DFT results

The (10-10) surface of wurtzite AlAs (P63mc) (10.4 Å film) was studied in HSE06, where its calculated smallest direct gap equals 2.406 eV. In experiments on bulk AlAs (F-43m), the smallest direct gap is 3.0 eV (approximate). The (100) surface of TaVO5 (Pmn21) (7.5 Å film) was studied in HSEsol, where its calculated smallest direct gap equals 3.448 eV. rock-salt PbS(0 0 1) (Fm3̄m, No. 225) (5.9 Å thick layer) was studied in PBE, where its calculated smallest direct gap equals 1.658 eV. As measured, bulk PbS (rocksalt, Fm-3m) has a smallest direct gap of 0.41 eV (300 K). Within r2SCAN, ordered Mg₀.₅Zn₀.₅O(1 1 0) (P4/mmm, No. 123) (12.6 Å thick layer) is found to have a calculated smallest direct gap of 3.603 eV. Experimentally, Mg0.5Zn0.5O (alloy, P63mc) has a band gap of 4.5 eV (film). Within PBE, the (110) surface of zinc-blende CdS (F-43m) (6.2 Å film) is found to have a calculated smallest direct gap of 1.777 eV. In the lab, bulk CdS (sphalerite, F-43m) shows a band gap of 2.42 eV (298 K). Within HSE06@PBE, a (101̄0)-oriented film of Al₅GaN₆ (~9 Å thick ({11-20} of the parent hexagonal lattice), outermost Al replaced by In) is found to have a calculated smallest direct gap of 2.166 eV. A nanosheet of Sb₂Te₃ (R3̄m, No. 166) (3-layer-thick film) was studied in HSE06, where its calculated smallest direct gap equals 0.426 eV. Within HSE06@PBE, the (001) surface of LiAlO2 (P41212) (7.9 Å film) is found to have a calculated smallest direct gap of 5.400 eV. SnSi₂Ge₃(0 1 0) (Imm2, No. 44) (H-capped slab of thickness 12.0 Å) was studied in HSE06@PBE, where its calculated smallest direct gap equals 1.186 eV. Within HSE06, ordered Cd₀.₅Zn₀.₅Te (P3m1, No. 156) is found to have a calculated smallest direct gap of 1.701 eV. Within PBE0, Sr₂TiSnO₆(1 0 0) (I4/m, No. 87) (5.6 Å thick layer) is found to have a calculated smallest direct gap of 5.254 eV. ordered AlP₀.₇₅As₀.₂₅(112̄0) (R3m, No. 160) (3.9 Å thick layer) was studied in HSE06, where its calculated smallest direct gap equals 3.018 eV.